{"compound": "cubic perovskite SrSnO3", "system": "(100) surface", "method": "r²SCAN+rVV10", "remark": "from the mean of two faces 0.7 eV apart", "E_vac − E_CBM (semilocal DFT) [eV]": 2.85, "E_vac − E_VBM (semilocal DFT) [eV]": 5.13, "experiment": "SrSnO3 (Pnma): ionisation energy 7.923 eV (film, 11 nm, in situ UPS)"}
{"compound": "TaMn3Pt12", "space_group": "P4/mmm, No. 123", "system": "(112) surface", "method": "DFT-r2SCAN", "surface energy [J/m²]": 2.11}
{"compound": "Sr3MoO6", "space_group": "R-3, No. 148", "system": "W(Mo) center", "method": "the study of a defect (r²SCAN, along one configuration coordinate)", "FWHM of the defect emission band at 300 K [eV]": 0.72, "total Huang-Rhys (HR) factor of the defect centre": 27.1}
{"compound": "TaV5C4", "space_group": "C2/m, No. 12", "system": "(100) surface", "method": "DFT-r2SCAN", "surface energy [J/m²]": 2.10}
{"compound": "Ca2TaMoO6", "space_group": "P21/c, No. 14", "method": "r²SCAN+U", "highest magnetic moment on any atom [μB]": 1.70, "volume magnetization μ_0M [T]": 0.00, "lowest energy among non-FM spin configurations, referenced to FM [meV per magnetic atom]": -14}
{"compound": "Lu2Cu2Ga3", "space_group": "Cmmm", "method": "DFT-r2SCAN", "cell volume per atom [Å3/atom]": 17.3}
{"compound": "AgMg2GaTe4", "space_group": "I-42m, No. 121", "system": "Br(i) center", "method": "r²SCAN+rVV10, against HSE06's band edges", "donor ionization energy [eV]": 1.35, "acceptor energy level E_A measured from the top of the valence band [eV]": 1.02, "deepest defect transition level, from the nearer of the VBM and CBM [eV]": 1.02}
{"compound": "Ti2NbC3", "space_group": "P-3m1, No. 164", "method": "DFT-r2SCAN", "shear modulus μ [GPa]": 207, "Young's modulus of elasticity [GPa]": 498}
{"compound": "Li3CeBi2", "space_group": "P-3m1, No. 164", "method": "r²SCAN+rVV10", "formation energy [eV/atom]": -0.83}
{"compound": "MoSi2-type FeAl2", "space_group": "I4/mmm", "system": "no spin", "method": "DFT-r2SCAN", "volumetric mass density [g cm⁻³]": 4.88, "cohesive energy of the solid [eV/atom]": 4.20}
{"compound": "MgZn2Te3", "space_group": "Cc, No. 9", "method": "DFT-r2SCAN", "formation energy [eV/atom]": -0.72}
{"compound": "ZnZrNb2O8", "space_group": "C2/c, No. 15", "method": "DFT-HSE06", "theoretical band gap E_g [eV]": 4.93}
{"compound": "Sc15Ta16SbO64", "space_group": "C2, No. 5", "method": "DFT-r2SCAN", "net spin moment [Bohr magnetons per atom]": 0.00}
{"compound": "rock-salt YbO", "method": "DFT-r2SCAN", "K_0 [GPa]": 132, "experiment": "bulk modulus 130 GPa (give or take 10, by x-ray diffraction under pressure)"}
{"compound": "Fe3Ni6Zn", "space_group": "P21/m, No. 11", "system": "(201) surface", "method": "DFT-r2SCAN", "surface energy [J/m²]": 2.37}
{"compound": "NaAl(SO4)2", "space_group": "C2/m, No. 12", "method": "DFT-r2SCAN", "cell volume per atom [Å3/atom]": 11.5}
{"compound": "LaNi2Si", "space_group": "R-3m, No. 166", "method": "phonons alone in r²SCAN, at 300 K", "electronic mean free path ℓ at T = 300 K calculated with r²SCAN [nm]": 7.6}
{"compound": "Co4MnS8", "space_group": "C2/m, No. 12", "system": "(11-1) surface", "method": "DFT-r2SCAN", "workfunction [eV]": 5.61}
{"compound": "TiFe", "space_group": "Pm-3m", "method": "DFT-r2SCAN", "net spin moment [Bohr magnetons per atom]": 0.00}
{"compound": "Mg2GeSiN4", "space_group": "Pc, No. 7", "method": "DFT-r2SCAN", "ionisation energy of a hydrogen-like donor [meV]": 67.9, "effective donor Bohr radius a_D [Å]": 12.5, "static dielectric constant for point-charge screening": 8.5}
{"compound": "Sr3Al8", "space_group": "Immm, No. 71", "method": "DFT-r2SCAN", "volumetric mass density [g cm⁻³]": 2.90, "signed distance to the hull of all other phases (positive above) [meV atom⁻¹]": 19, "cohesive energy of the solid [eV/atom]": 3.37, "density of states at the Fermi energy [per eV per atom]": 0.42}
{"compound": "Li2MgCdP2", "space_group": "P-4m2, No. 115", "system": "(100) surface", "method": "r²SCAN+rVV10", "remark": "about 0.5 eV more on a face of like energy", "E_vac − E_CBM (semilocal DFT) [eV]": 2.69, "E_vac − E_VBM (semilocal DFT) [eV]": 4.37}
{"compound": "Hg2TeI3", "space_group": "P21/c", "method": "DFT-HSE06", "theoretical band gap E_g [eV]": 2.55}
{"compound": "La3PdCu3", "space_group": "Imm2, No. 44", "method": "DFT-r2SCAN", "K_0 [GPa]": 54}
{"compound": "zircon-type HfSiO4", "method": "DFT-HSE06", "theoretical minimum vertical gap between the valence and conduction bands [eV]": 7.68, "bandgap calculated with spin–orbit coupling (SOC) [eV]": 7.28, "experiment": "HfSiO4 (amorphous): band gap 6.0 eV"}
{"compound": "PaScTc2", "space_group": "Fm-3m, No. 225", "method": "r²SCAN+rVV10", "net spin moment [Bohr magnetons per atom]": 0.00}
{"compound": "NaBi3Se5", "space_group": "C2/m, No. 12", "method": "r²SCAN+rVV10", "shear modulus μ [GPa]": 19, "Young's modulus of elasticity [GPa]": 49}
{"compound": "HgSnSe", "space_group": "P21/m, No. 11", "method": "r²SCAN+rVV10", "theoretical band gap E_g [eV]": 0.00}
{"compound": "BaSBr", "space_group": "Immm", "method": "DFT-r2SCAN", "formation energy [eV/atom]": -2.09}
{"compound": "Co8Pt", "space_group": "I4/mmm", "method": "r²SCAN+rVV10", "volumetric mass density [g cm⁻³]": 10.86, "signed distance to the hull of all other phases (positive above) [meV atom⁻¹]": 35, "cohesive energy of the solid [eV/atom]": 5.13, "density of states at the Fermi energy [per eV per atom]": 0.72}
{"compound": "C6H4B2O4", "space_group": "Pbca, No. 61", "system": "N(O) center", "method": "the study of a defect (r²SCAN+rVV10, against HSE06's band edges)", "defect formation enthalpy at mid-gap E_F under the growth conditions most favourable to the defect [eV]": 0.07}
{"compound": "Lu2CdO4", "space_group": "Fd-3m, No. 227", "system": "(100) surface", "method": "DFT-r2SCAN", "remark": "may be polar", "surface energy [J/m²]": 1.53}